Computed values

In the lab, unstrained ScS (NaCl type, Fm-3m) shows a density of 3.66 g/cm³ (298 K). DFT (PBEsol) predicts that rock-salt ScS in Fm-3m (+1.5% uniaxial deformation along [110]) has a ρ_calc of 3.732 g/cm^3, an average nearest-neighbor distance of 2.571 Å, a shortest S–X distance (X in the first shell) of 2.571 Å, a maximum distance from S to its first-shell neighbors of 2.582 Å and an average transverse strain of -0.463 %. When CaCd2As2 (P-3m1) is measured, the density is 5.74 g/cm³ (CaAl2Si2 type, X-ray density, X-ray diffraction) and a = 4.391, c = 7.184 Å. DFT (PBEsol) gives CaCd2As2 in P-3m1 a ρ_calc of 5.857 g/cm^3, an average nearest-neighbor distance of 2.761 Å, a unit-cell edge length a of 4.378 Å, a lattice constant c of 7.085 Å and an avg. NN distance at the As site (7 neighbors) of 2.855 Å. Measurements on HfSi2 (orthorhombic, Cmcm) find a density of 8.03 g/cm³ (theoretical (X-ray) density). DFT (PBEsol) predicts that HfSi2 in Fddd has a ρ_calc of 8.261 g/cm^3, an average nearest-neighbor distance of 2.618 Å, a unit-cell edge length a of 5.006 Å, a cell length b of 8.529 Å, a lattice constant c of 8.838 Å and an avg. NN distance at the Hf site (10 neighbors) of 2.785 Å. As measured, unstrained Li (hcp, P63/mmc) has a density of 0.544 g/cm³ (78 K, X-ray diffraction). DFT (PBEsol) gives hcp Li in P63/mmc (-3% uniaxial deformation along [0001]) a ρ_calc of 0.577 g/cm^3. When Ag (P63/mmc) is measured, a = 2.886, c = 10 Å (diffraction). When Ag (phase not stated) is measured, the density is 10.5 g/cm³ (293 K, cubic). DFT (PBEsol) gives 4H hexagonal Ag (initial space group P63/mmc) a ρ_calc of 10.75 g/cm^3, an average nearest-neighbor distance of 2.863 Å, a unit-cell edge length a of 2.872 Å, a lattice constant c of 9.335 Å and a d_min(Ag–any atom) of 2.863 Å. Experiment gives unstrained ZnSe (cubic, F-43m) a density of 5.266 g/cm³ (300 K). DFT (PBEsol) predicts that zinc-blende ZnSe (-0.8% uniaxial deformation along [001]) has a ρ_calc of 5.382 g/cm^3, an average nearest-neighbor distance of 2.437 Å, a shortest Zn–X distance (X in the first shell) of 2.437 Å, a maximum distance from Zn to its first-shell neighbors of 2.437 Å and an average transverse strain of 0.302 %. DFT (PBEsol) gives NiCuAl in P3m1 a ρ_calc of 6.864 g/cm^3, an average nearest-neighbor distance of 2.457 Å, a unit-cell edge length a of 2.646 Å, a lattice constant c of 5.952 Å and an avg. NN distance at the Ni site (12 neighbors) of 2.559 Å. DFT (PBEsol) predicts that NbWSi4 in P4/mmm has a ρ_calc of 7.761 g/cm^3, an average nearest-neighbor distance of 2.634 Å, a unit-cell edge length a of 3.224 Å, a lattice constant c of 8.010 Å and an avg. NN distance at the Nb site (10 neighbors) of 2.665 Å. As measured, Mg (P63/mmc) has a density of 1.7 g/cm³ (hcp, 298 K) and a = 3.203, c = 5.196 Å (hcp). DFT (PBEsol) predicts that hcp Mg in P63/mmc has a ρ_calc of 1.794 g/cm^3, an average nearest-neighbor distance of 3.149 Å, a unit-cell edge length a of 3.189 Å, a lattice constant c of 5.108 Å and an avg. NN distance at the Mg site (12 neighbors) of 3.169 Å. DFT (PBEsol) gives ordered Mg0.5Zn0.5Te in R3m a ρ_calc of 4.675 g/cm^3, an average nearest-neighbor distance of 2.671 Å, a unit-cell edge length a of 4.407 Å, a lattice constant c of 21.85 Å and an avg. NN distance at the Te site (4 neighbors) of 2.711 Å. In the lab, V3Si (Pm-3n) shows a density of 5.7 g/cm³ (A15) and a = 4.71 Å. DFT (PBEsol) gives cubic V3Si a ρ_calc of 5.978 g/cm^3, an average nearest-neighbor distance of 2.393 Å, a unit-cell edge length a of 4.649 Å and an avg. NN distance at the Si site (12 neighbors) of 2.599 Å. Experiment gives unstrained C (diamond, Fd-3m) a density of 3.51 g/cm³ (type IIa). DFT (PBEsol) predicts that C in Fd-3m (+1.6% biaxial strain in the (001) plane) has a ρ_calc of 3.450 g/cm^3, an average nearest-neighbor distance of 1.554 Å, a shortest C–X distance (X in the first shell) of 1.554 Å, a maximum distance from C to its first-shell neighbors of 1.554 Å and a strain along the (001) plane normal of -0.419 %. Experiment gives Cs3Bi (Fm-3m) a density of 4.92 g/cm³ (β). DFT (PBEsol) predicts that Cs3Bi in Fm-3m (remark: doubtful) has a ρ_calc of 5.201 g/cm^3. When CsI (Fm-3m) is measured, a = 7.66 Å (β, rock-salt). When CsI (Pm-3m) is measured, the density is 4.5 g/cm³ (Na-activated phosphor). DFT (PBEsol) predicts that rock-salt CsI has a ρ_calc of 3.861 g/cm^3, an average nearest-neighbor distance of 3.823 Å, a unit-cell edge length a of 7.646 Å and an avg. NN distance at the Cs site (6 neighbors) of 3.823 Å. DFT (PBEsol) predicts that NiCu2Ag in P4/mmm has a ρ_calc of 9.824 g/cm^3, an average nearest-neighbor distance of 2.586 Å, a unit-cell edge length a of 3.712 Å, a lattice constant c of 3.602 Å and an avg. NN distance at the Ag site (12 neighbors) of 2.599 Å. DFT (PBEsol) gives NiCuAl2 in P-6m2 a ρ_calc of 5.742 g/cm^3, an average nearest-neighbor distance of 2.478 Å, a unit-cell edge length a of 2.749 Å, a lattice constant c of 7.784 Å and an avg. NN distance at the Ni site (12 neighbors) of 2.597 Å.